Task: estimate the HSEsol result for the (001) surface plane of rubidium zinc iodide (RbZnI3) (space group C2/m, no. 12) (5.8 Å thick).
Answer: calculated smallest direct gap 4.740 eV

Q: What does HSE06+D3(BJ) give for Ge3AsP2 (space group C2/m, no. 12)?
A: The calculated smallest direct gap is 1.312 eV.

Q: What does r²SCAN give for the (010) surface plane of magnesium zinc oxide (MgZn2O3) (space group Cc, no. 9) (9.6 Å thick)?
A: The calculated smallest direct gap is 2.233 eV.
In the lab, MgZn2O3 (alloy, P63mc) shows a band gap of 3.99 eV (film, optical transmission).

Q: What does HISS give for a thin film exposing the (010) face of Cs2HOCl (≈9-Å-thick layer with the outermost Cs substituted by Tl, indices in the ordered crystal's lattice basis)?
A: The calculated smallest direct gap is 5.084 eV.